Calculated properties

Experiment gives Na2In2GeSe6 (Cc) a band gap of 2.47 eV (monoclinic). Na2In2GeSe6 (Cc) was studied in DFT-r2SCAN, where its theoretical least direct gap equals 1.85 eV.
In the lab, SbAs (R-3m) shows a volume of 25.35 Å³/atom (diffraction). Within DFT (LDA), SbAs (R3m) is found to have a volume of 24.5 Å³ per atom.
As measured, ScCu (Pm-3m) has a = 3.257 Å (experimental lattice constant quoted from earlier work). Within B3LYP, B2 ScCu is found to have a lattice constant a of 3.284 Å.
Experimentally, HgF (I4/mmm) has a volume of 18.25 Å³/atom (diffraction). Within r2SCAN0, HgF (mercury(I) fluoride) (I4/mmm) is found to have a volume of 18.4 Å³ per atom.